Simulation summary

When the (001) surface of MgV5Ru6 (Immm) (6.3 Å film) is calculated with DFT (PBEsol), the surface energy γ is 3.02 J m-2.
We ran DFT (r2SCAN) on a (100) film of WCo3 (about 8 Å thick ({0001} on the underlying hexagonal axes), with Ir for the outermost Co) and found that its calculated band gap is 0.00 eV.
When a neutral Pd-site vacancy (next to 1 Al, 7 Au and 5 Pd) in AlAu5Pd6 (No. 71) (24-atom cell) is calculated with r2SCAN+SOC, the DOS within ~0.4 eV of E_F is 0.372 states/eV per atom.
When CuNaPRb (No. 11) is calculated with WC (remark: doubtful: it includes the strain energy of another functional's geometry), the heat of formation is -0.31 eV/atom.
We ran r2SCAN+SOC on the AgInSn (11-20) surface (No. 160) (6.7 Å film) (remark: doubtful) and found that its vacuum work function is 4.14 eV.
When the MgNi4P2 (10-11) surface (No. 166) (9.7 Å film) is calculated with PBEsol+DMFT, the maximum dynamically screened moment of a d shell in the paramagnetic state is 0.110 Bohr magnetons, the maximum equal-time d-shell moment is 0.994 Bohr magnetons and the mass enhancement m*/m is 1.361.
We ran HISS on Al2CoRu2 (No. 139) and found that its net magnetic moment μ is 0.51 μ_B/atom.
Experimentally, undoped NbO4Sc (monoclinic wolframite-type, P2/c) has a band gap of 4.8 eV (powder, UV-vis diffuse reflectance). We ran DFT (PBEsol) on an In dopant on a Nb site in monoclinic wolframite NbO4Sc (1 in 4) and found that its calculated max. energy gap near E_F is 3.354 eV and its calculated E_LUMO − E_HOMO is 0.000 eV.